| Formula | Space group | System | Theory | Remark | Result | experiment |
|---|---|---|---|---|---|---|
| ordered Ge0.1Si0.9 | R3m, no. 160 | - | PBEsol | - | electron band mass 0.26 m₀ | - |
| ordered Ta0.5Nb0.5S0.5Se1.5 | P3m1, no. 156 | - | PBE+rVV10L | doubtful: it includes the strain energy of another functional's geometry | formation energy from the elements -0.88 eV/atom | - |
| MnCo3 | P4/mmm | -2% biaxial strain in the (001) plane | PBEsol | - | lattice constant a 2.725 angstrom; c-axis lattice parameter 5.874 angstrom; ρ 8.822 g/cm³; ⟨dNN⟩ 2.415 angstrom; smallest first-neighbour distance of cobalt 2.407 angstrom; maximum first-shell bond length around cobalt 2.439 angstrom | - |
| GeSi3O8 | P3m1 | - | r²SCAN+rVV10 | - | hole effective mass mh* harmonically averaged over directions 1.763 m₀ | - |
| sudburyite (PdSb) | P6_3/mmc, no. 194 | started as P63/mmc | PBE | - | DOS within ~0.2 eV of EF 0.474 states/eV per atom | - |
| TiPtS4 | C2/m | - | PBE+D3(BJ) | - | formation energy from the elements -0.84 eV/atom | - |
| monoclinic ZrO2 | - | -1.6% biaxial strain in the (010) plane | PBE0@PBE | - | theoretical band-gap energy 6.35 eV | unstrained ZrO2 (P21/c): band gap = 5.5 eV |
| Al5In | C2/m, no. 12 | +4.5% uniaxial strain along [001] | PBE+D3(BJ)+SOC | - | theoretical band-gap energy 0.00 eV | - |
| AgSbSe2 | P3m1, no. 156 | - | PBEsol | - | average volume per atom 28.8 Å³ per atom | - |
| NiCoSi4 | R-3m, no. 166 | -0.8% uniaxial strain along [0001] | PET-MAD-S 1.6 (machine-learned potential) | - | average volume per atom 12.6 Å³ per atom | - |
| CsCl-type HgMn | Pm-3m, no. 221 | - | PBE | - | average volume per atom 18.1 Å³ per atom | volume = 18.38 Å³/atom (diffraction) |
| ordered Sn0.1Si0.9 | I-4, no. 82 | - | PBEsol | - | average volume per atom 21.3 Å³ per atom | - |
| Ru3W2 | Fmmm, no. 69 | on the lattice of W2Mo3 | PBEsol | - | ⟨dNN⟩ 2.697 angstrom; average Ru-site bond length (8 nearest neighbors) 2.708 angstrom | - |
| FeCo | R-3m, no. 166 | at 7.5 GPa | PET-OMat-S (machine-learned potential) | - | enthalpy relative to the CsCl-type phase 78.78 meV per atom | - |
| GeSi5 | P3m1, no. 156 | +1% biaxial strain in the (0001) plane | PBE | - | average volume per atom 21.4 Å³ per atom | - |
| ordered In0.5Ga0.5S | - | free-standing 2D crystal, +3% uniaxial strain in its plane, at right angles to a shortest lattice vector, other dimensions held | PBE0@PBE | - | theoretical band-gap energy 3.21 eV | - |
| CoFeB2 | I-4m2, no. 119 | - | SCAN | - | DOS within ~0.2 eV of EF 0.304 states/eV per atom; spin polarization near EF -42.60 %; highest spin moment of any atom 1.906 Bohr magnetons | - |
| GeSSe | - | free-standing 2D crystal, -1.6% biaxial strain in its plane | r²SCAN | doubtful | electron affinity 5.45 eV | - |
| CaV2O6 | C2/m | - | BLYP | - | average volume per atom 15.7 Å³ per atom | - |
| SnS2 | I-42d | - | PBE+D3(BJ) | - | theoretical band-gap energy 1.65 eV | SnS2 (P-3m1): band gap = 2.2 eV (n-type) |
| Al2Sc3InN6 | P3m1, no. 156 | - | LDA | - | average volume per atom 12.9 Å³ per atom | - |
| CdAs2 | I4_122, no. 98 | +2% biaxial strain in the (001) plane | r²SCAN | - | lattice constant a 8.215 angstrom; c-axis lattice parameter 4.644 angstrom; ρ 5.558 g/cm³; ⟨dNN⟩ 2.546 angstrom; smallest first-neighbour distance of arsenic 2.446 angstrom; maximum first-shell bond length around arsenic 2.745 angstrom | unstrained CdAs2 (I4122): a = 7.954, c = 4.678 Å; unstrained CdAs2 (tetragonal, I4122): density = 5.88 g/cm³ |
| EuRu2CGe | Cmcm | - | PBE+U | - | average volume per atom 16.6 Å³ per atom | - |
| cubic Ag2O | Pn-3m | - | PBEsol+D3 | - | C11 84.18 GPa; C12 92.14 GPa; C44 -5.17 GPa | - |
| CrC | P-6m2, no. 187 | on the lattice of WC | LDA | - | theoretical band-gap energy 0.00 eV | - |
| ordered AlAs0.5Sb0.5 | R3m, no. 160 | +2% uniaxial strain along [11-20] | r²SCAN | - | lowest optical phonon frequency at Γ (imaginary shown as negative) 63.83 1/cm | - |
| WBa3S6 | Fm-3m, no. 225 | at 4.5 GPa | PET-OMAD-S (machine-learned potential) | - | average volume per atom 26.3 Å³ per atom | - |
| AlGa2N3 | P6_3mc, no. 186 | - | PBEsol | - | hole effective mass mh* harmonically averaged over directions 0.569 m₀ | - |
| ordered W0.5Mo0.5Se1.5Te0.5 | P3m1, no. 156 | +2% biaxial strain in the (0001) plane | PBE+D3(BJ) | - | E_strain 9.977 meV per atom; average of the two in-plane principal stresses (tension taken as positive) 3.858 GPa | - |
| ordered In0.125Ga0.375Al0.5N | Cm, no. 8 | - | PET-OMAD-S (machine-learned potential) | - | average volume per atom 11.4 Å³ per atom | - |
| BiV3Sc2O9 | Cmc2_1, no. 36 | - | PBE+U | - | net magnetization 0.00 μ_B/atom | - |
| ordered Rb0.5Li0.5H | P4/mmm, no. 123 | - | TPSS | - | electron band mass 0.59 m₀ | - |